Simulation summary

formula & space group & system & functional & remark & result & lab value \\
\hline
ordered ZnSe₀.₇₅Te₀.₂₅ & Pmm2 & tellurium-site sulfur, 1 in 4 & r2SCANh & - & calculated largest energy gap near the Fermi level 2.469 eV; calculated energy gap between occupied and unoccupied states 2.469 eV & - \\
MgTiO₃ & P1̄ & (100)-oriented surface, 20.1 Å film & PBEsol & - & calculated band gap 3.50 eV & bulk MgTiO3 (geikielite, R-3): band gap = 3.7 eV \\
In7GaAs7Sb & Cm & - & HSE06 & - & calculated largest energy gap near the Fermi level 0.359 eV; calculated energy gap between occupied and unoccupied states 0.359 eV & - \\
BeSiSb₂ & I4̄2d & - & PBEsol & - & atomic volume 24.3 Å³ per atom & - \\
LiCd₂GaSe₄ & I4̄ & lithium-site lead, 1 in 4 & vdW-DF3-opt2 & doubtful: it includes the strain energy of another functional's geometry & ΔE_sub 3.00 eV & - \\
ordered Hf₀.₇₅Zr₀.₂₅O₂ & I4̄2m & hafnium-site niobium (site 2 of 2), 1 in 12 & r2SCAN & - & calculated largest energy gap near the Fermi level 3.369 eV; calculated energy gap between occupied and unoccupied states 0.423 eV & - \\
IrBiSb & P1̄ & neutral iridium-on-antimony antisite defect, 36-atom cell, from the pure elements & MACE-MPA-0 (machine-learned potential) & - & formation enthalpy 3.04 eV & - \\
TiRh2 & - & (010) film, about 12 Å thick, with Hf for the outermost Ti & HSE03 & - & calculated band gap 0.00 eV & - \\
Ba₂BiNbO₆ & C2/m & bismuth-site zinc, 1 in 4 & mBEEF & - & calculated largest energy gap near the Fermi level 2.267 eV; calculated energy gap between occupied and unoccupied states 0.000 eV & Ba2BiNbO6 (double perovskite, R-3): band gap = 2.8 eV (film, 300 K, UV-vis-NIR absorption) \\
SrNb₆Sn₆ & P6/mmm & neutral tin-site vacancy (site 2 of 3), 26-atom cell & r2SCAN & - & average outward movement of the atoms coordinating the defect site -0.057 Å; maximum host-atom displacement 0.145 Å & - \\
Ta₃Pt₄ & - & (110) slab, about 7 Å thick & r2SCAN & - & near-Fermi-level density of states (DOS, window half-width ≈ 0.2 eV) 0.593 states/eV per atom & - \\
Y₃PtIn₅ & P6̄2m & (101̄0)-oriented surface, 6.4 Å film & PBEsol & - & surface energy 1.15 J m⁻² & - \\
YCu₆O₈Cl & Fm3̄m & - & vdW-DF2 & - & near-Fermi-level density of states (DOS, window half-width ≈ 0.4 eV) 0.473 states/eV per atom & - \\
Mg₄CdZnSe₆ & P2/m & neutral selenium-site vacancy (site 2 of 4), 48-atom cell & HSE06 & - & calculated largest energy gap near the Fermi level 1.163 eV; calculated energy gap between occupied and unoccupied states 1.163 eV & - \\
HfZrTiTe₆ & P3m1 & hafnium-site bismuth, 1 in 4 & rev-vdW-DF2 & doubtful: it includes the strain energy of another functional's geometry & ΔE_sub 2.98 eV & - \\
ordered In₀.₃₇₅Ga₀.₃₇₅Al₀.₂₅As & Cm & aluminum-site erbium (site 1 of 2), 1 in 6 & PBEsol & - & ΔE_sub -0.32 eV & - \\
Zr₆IrSb₂ & P31m & neutral antimony-on-zirconium antisite defect (14-fold site), 27-atom cell, from the pure elements & r2SCAN+SOC & - & formation enthalpy 0.93 eV & - \\
V₁₁Co & Immm & - & PBEsol & - & Debye temperature from elastic constants 391.9 K & - \\
Ba₂CuBiO₆ & I4/mmm & neutral oxygen-site vacancy (site 1 of 2), 40-atom cell & r2SCAN & - & average outward movement of the atoms coordinating the defect site 0.002 Å; maximum host-atom displacement 0.154 Å & - \\
Ti₆NiBi₂ & P31m & neutral titanium-site vacancy (13-fold site), 27-atom cell & LDA & - & near-Fermi-level density of states (DOS, window half-width ≈ 0.4 eV) 1.182 states/eV per atom & - \\
Y₂GeCl₂ & - & neutral yttrium-site vacancy in a sheet, 45-atom cell, from the pure elements & r2SCAN+rVV10+SOC & doubtful: it includes the strain energy of another functional's geometry & formation enthalpy 5.00 eV & - \\
ordered Zr₀.₅Ti₀.₅Pt₅ & C2/m & - & PET-OMat-S (machine-learned potential) & - & K0 227 GPa & - \\
Mn₃Al₉Ga & C2/m & middle pair & r2SCAN & - & minimum distance between the two gallium atoms 4.056 Å & - \\
Y2TaPd9 & P4/mmm & neutral Ta-on-Pd antisite (site 4 of 4), 24-atom cell & HSE06 & - & near-Fermi-level density of states (DOS, window half-width ≈ 0.4 eV) 0.337 states/eV per atom & - \\
ordered In₀.₈₇₅Al₀.₁₂₅P₀.₈₇₅As₀.₁₂₅ & Pm & neutral phosphorus-site vacancy (site 2 of 7), 32-atom cell & HSE06 & doubtful & net spin magnetization integrated over the cell 0.000 Bohr magnetons; highest spin magnetic moment among all atomic sites 0.000 Bohr magnetons & - \\
tetragonal SrTiO3 & I4/mcm & V substituting for Sr, 1 in 8 & PBEsol+DMFT & - & max. long-lived d moment (PM state) 2.949 Bohr magnetons; largest instantaneous d-electron local moment 3.012 Bohr magnetons & - \\
Na₂Li₂PbSb₂ & - & (101̄1) slab, about 8 Å thick (on the ordered crystal's own axes), with In for the outermost Li & r2SCAN & - & E_vac − E_CBM 3.69 eV & - \\
TaV₄Si & Cmmm & - & r2SCAN & - & atomic volume 14.0 Å³ per atom & - \\
ordered Hg₀.₂₅Zn₀.₇₅S & Amm2 & - & r2SCANh & - & calculated band gap 2.20 eV & - \\
β-InSe & P6₃/mmc & indium-site hafnium, 1 in 16 & r2SCAN+D3(BJ) & - & unit-cell parameter a 4.048 Å; unit cell dimension c 16.60 Å; average distance from the impurity site to the 4 nearest atoms 2.654 Å; relative change in volume per atom -1.237 % & - \\
In₃SnBi & P2₁/m & - & SevenNet-l3i5 (machine-learned potential) & - & formation energy 0.00 eV/atom & - \\
delafossite CuAlO2 & R-3m & (11-20) surface, 7.1 Å film & r2SCAN-L & doubtful: it includes the strain energy of another functional's geometry & surface energy 1.51 J m⁻² & - \\